{"formula": "iridium antimonide (IrSb₃)", "sg": "Im3̄", "case": "-1.6% (111) biaxial strain", "xc": "HSE06", "calculated smallest direct gap [eV]": 0.744}
{"formula": "niobium molybdenum oxide (Nb₂MoO₈)", "sg": "P1", "case": "+0.8% (001) biaxial strain", "xc": "r2SCAN", "calculated smallest direct gap [eV]": 2.899}
{"formula": "thallium bismuth telluride (TlBiTe₂)", "sg": "R3m", "xc": "HSE06", "calculated smallest direct gap [eV]": 0.917}
{"formula": "barium tantalum oxide (Ba₃Ta₂O₈)", "sg": "R3̄m", "xc": "DD-RSH-CAM+SOC", "calculated smallest direct gap [eV]": 7.711}
{"formula": "Be₂Mg₂STe₃", "sg": "P4̄m2", "xc": "mBJ", "calculated smallest direct gap [eV]": 2.711}
{"formula": "gallium aluminum nitride (Ga₂AlN₃)", "sg": "P3m1", "case": "at 20 GPa", "experimental value": "Ga2AlN3 (alloy, P63mc): band gap 4.09 eV (film, photoluminescence peak)", "xc": "BLYP", "calculated smallest direct gap [eV]": 3.209}
{"formula": "SnGeTiO₆", "sg": "P312", "xc": "evGW0@r²SCAN", "calculated smallest direct gap [eV]": 4.659}
{"formula": "CdZrSeO₆", "sg": "P312", "case": "at the lattice parameters of CdTiSeO₆", "xc": "evGW0@r²SCAN", "calculated smallest direct gap [eV]": 4.357}
{"formula": "sodium bismuth telluride (NaBiTe₂)", "sg": "R3m", "xc": "WC", "calculated smallest direct gap [eV]": 1.275}
{"formula": "FrCs₄HBr₄", "sg": "I4/m", "case": "uniaxial strain ε = -1.5% along [100]", "xc": "HSE06", "calculated smallest direct gap [eV]": 4.131, "energy relative to the unstrained cell [meV/atom]": 0.566, "uniaxial stress, positive in tension [GPa]": -0.257}
{"formula": "WMo₃SSe₇", "sg": "P3m1", "case": "at 3 GPa", "xc": "rVV10", "calculated smallest direct gap [eV]": 0.858}
{"formula": "lithium beryllium antimonide (LiBeSb)", "sg": "P6₃mc", "xc": "r²SCANh", "calculated smallest direct gap [eV]": 1.854}
{"formula": "calcium tin telluride (CaSnTe₂)", "sg": "P4/mmm", "xc": "r²SCAN0", "calculated smallest direct gap [eV]": 1.281}
{"formula": "beryllium lithium bromide (BeLi₂Br₄)", "sg": "I4̄2m", "xc": "HSE06", "calculated smallest direct gap [eV]": 6.370}
{"formula": "barium oxide (BaO)", "sg": "P4₂/mnm", "experimental value": "BaO (NaCl type, Fm-3m): smallest direct gap 3.98 eV (single crystal, 2 K, direct gap at X point)", "xc": "GLLB-SC", "calculated smallest direct gap [eV]": 4.844}
{"formula": "intermetallic NaSrZnBi", "sg": "F4̄3m", "case": "at the lattice parameters of NaSrHgBi", "xc": "PBEsol", "calculated smallest direct gap [eV]": 0.207}